DFT results

When the Li_Zn defect (site 1 of 2) in Ti12AgZn3 [P4/mmm, #123] (sublattice concentration 1/6) is calculated with hybrid DFT (HSE06), the density of states within about 0.4 eV of the Fermi level is 0.906 states/eV per atom.
We ran DFT (r2SCAN) on Se substituting for S in La3Bi2S [P-3m1] (1 in 4) and found that its density of states within about 0.4 eV of the Fermi level is 0.355 states/eV per atom.
We ran optPBE-vdW on Y2LuNi3In3 [Amm2, #38] and found that its density of states within about 0.4 eV of the Fermi level is 0.694 states/eV per atom.
We ran DFT-PBEsol on the Tl_Al defect in MnAl12 [Im-3, #204] (4.17% Tl doping) and found that its density of states within about 0.4 eV of the Fermi level is 0.323 states/eV per atom.
We ran DFT-PBEsol on the Zn_Pt[0] defect (4-fold site) in Ba2Pt3PdZn4 [P-4m2, #115] (30-atom host supercell) and found that its density of states within about 0.4 eV of the Fermi level is 0.370 states/eV per atom.
We ran DFT-PBEsol on the Pt_Ni defect in NiAlS2 [I-42d, #122] (25% Pt doping) and found that its density of states within about 0.4 eV of the Fermi level is 0.529 states/eV per atom, its spin polarisation near the Fermi level is -18.47 %, its net spin moment of the cell is 1.692 μB and its largest spin moment on one atom is 0.510 μB.
We ran DFT (LDA) on CaMgCu [Pbcm] and found that its density of states within about 0.4 eV of the Fermi level is 0.511 states/eV per atom.
We ran r2SCAN+SOC on the Mo_Zr defect in ordered Hf1.5Zr0.5N [P-3m1, #164] (sublattice concentration 1/6) and found that its density of states within about 0.4 eV of the Fermi level is 0.578 states/eV per atom.
When trirutile WV2O6 is calculated with OFR2, the density of states within about 0.4 eV of the Fermi level is 0.430 states/eV per atom, the spin polarisation near the Fermi level is 93.20 % and the largest spin moment on one atom is 1.721 μB. As measured, it has an ordered moment of 0.9 μB (for V, neutron powder diffraction).
We ran DFT (r2SCAN) on the Ag_Mg defect in MgLaPt [P4/nmm, #129] (sublattice concentration 1/8) and found that its density of states within about 0.4 eV of the Fermi level is 0.601 states/eV per atom.
When Pd3NiCu2 [P4/mmm, #123] is calculated with DFT (LDA), the density of states within about 0.4 eV of the Fermi level is 1.083 states/eV per atom, the spin polarisation near the Fermi level is -35.43 % and the largest spin moment on one atom is 0.801 μB.
We ran hybrid DFT (HSE06) on the Fe_Co defect (site 2 of 2) in Ti2IrCo2PtAl2 [P-4m2, #115] (25% Fe doping) and found that its density of states within about 0.4 eV of the Fermi level is 0.251 states/eV per atom, its spin polarisation near the Fermi level is 86.07 %, its net spin moment of the cell is 5 μB and its largest spin moment on one atom is 1.786 μB.
We ran DFT-PBEsol on Ti2WMoC3 [P1, #1] and found that its density of states within about 0.4 eV of the Fermi level is 0.354 states/eV per atom.
We ran hybrid DFT (HSE06) on the Mo_Cr defect in PdCrO4 [I41md, #109] (sublattice concentration 1/4) and found that its density of states within about 0.4 eV of the Fermi level is 0.050 states/eV per atom, its spin polarisation near the Fermi level is 82.46 %, its net spin moment of the cell is 8 μB and its largest spin moment on one atom is 2.501 μB.
When the P_Ge defect (site 14 of 14) in ordered Sn0.125Ge0.875 [Pm, #6] (7.14% P doping) is calculated with r2SCAN+rVV10, the density of states within about 0.4 eV of the Fermi level is 0.181 states/eV per atom.
When the Cr_Al defect in manganese aluminum [Pm-3m, #221] (sublattice concentration 1/16) is calculated with r2SCAN-L, the density of states within about 0.4 eV of the Fermi level is 0.785 states/eV per atom, the spin polarisation near the Fermi level is -11.87 %, the net spin moment of the cell is 45.82 μB and the largest spin moment on one atom is 3.054 μB.
When HfNb5Mn4Ru2 [I4mm, #107] (two solute atoms near each other) is calculated with HSEsol, the density of states within about 0.4 eV of the Fermi level is 0.275 states/eV per atom.
When Zr2AgIn [I4/mmm, #139] is calculated with DFT-PBEsol, the density of states within about 0.4 eV of the Fermi level is 0.921 states/eV per atom.
When Ti2Cr2C3N [R-3m] is calculated with DFT-PBEsol, the density of states within about 0.4 eV of the Fermi level is 0.528 states/eV per atom.
We ran DFT (r2SCAN) on the Ta_Nb defect in NiNbP2 [P63/mmc, #194] (sublattice concentration 1/8) and found that its density of states within about 0.4 eV of the Fermi level is 0.385 states/eV per atom.
We ran HSEsol on WCr4Ga [F-43m, #216] and found that its density of states within about 0.4 eV of the Fermi level is 0.384 states/eV per atom.
When the V_Se[0] defect (site 1 of 5) in Ta2W2S3Se5 [P3m1, #156] (48-atom host supercell) is calculated with hybrid DFT (HSE06), the density of states within about 0.4 eV of the Fermi level is 0.294 states/eV per atom.
When the Pt_Al defect in 211 MAX phase Nb2AlC (sublattice concentration 1/8) is calculated with BEEF-vdW, the density of states within about 0.4 eV of the Fermi level is 0.431 states/eV per atom.
We ran DFT (r2SCAN) on the S_i[0] defect in ZrMo3S5Te3 [P3m1, #156] (36-atom host supercell) and found that its density of states within about 0.4 eV of the Fermi level is 0.212 states/eV per atom, its spin polarisation near the Fermi level is 8.37 % and its largest spin moment on one atom is 0.297 μB.
We ran PBEsol+SOC on neutral uranium on the zinc site in UNi<sub>4</sub>Zn [F-43m, no. 216] (supercell of 24 atoms) and found that its density of states within about 0.4 eV of the Fermi level is 1.481 states/eV per atom, its net spin moment of the cell is 4.011 μB, its largest spin moment on one atom is 1.397 μB and its largest orbital moment on one atom, in size is 0.891 μB.
When the Fe_Ni defect in CoNiCu2 [P-6m2, #187] (sublattice concentration 1/9) is calculated with DFT-PBEsol, the density of states within about 0.4 eV of the Fermi level is 0.977 states/eV per atom, the spin polarisation near the Fermi level is -50.10 % and the largest spin moment on one atom is 2.741 μB.
We ran HSE06+D3(BJ) on the V_S[0] defect (site 6 of 10) in Ta3NbMoS10 [R3m, #160] (45-atom host supercell) and found that its density of states within about 0.4 eV of the Fermi level is 0.393 states/eV per atom.
We ran DFT (LDA) on the Si_As defect in Y8ZnAs3Te4 [R-3m, #166] (sublattice concentration 1/6) and found that its density of states within about 0.4 eV of the Fermi level is 0.451 states/eV per atom.
When Ce3AlC [Pm-3m] is calculated with hybrid DFT (HSE06), the density of states within about 0.4 eV of the Fermi level is 0.591 states/eV per atom, the spin polarisation near the Fermi level is 13.13 % and the largest spin moment on one atom is 0.889 μB.
When the Ta_Hf defect in HfMn4In [F-43m, #216] (sublattice concentration 1/4) is calculated with DFT (r2SCAN), the density of states within about 0.4 eV of the Fermi level is 0.604 states/eV per atom, the spin polarisation near the Fermi level is -5.36 %, the net spin moment of the cell is 52.7 μB and the largest spin moment on one atom is 3.676 μB.
We ran DFT (r2SCAN) on Co4Pd5PtNi2 [P1] and found that its density of states within about 0.4 eV of the Fermi level is 0.860 states/eV per atom, its spin polarisation near the Fermi level is -64.91 %, its largest spin moment on one atom is 2.173 μB and its energy of mixing from Co2Pd3Ni and Co2Pt3Ni in the Cm structure is -0.477 meV/atom.
When the In_Ge defect in La4GeAs2 [I-42d, #122] (sublattice concentration 1/4) is calculated with DFT (r2SCAN), the density of states within about 0.4 eV of the Fermi level is 0.763 states/eV per atom.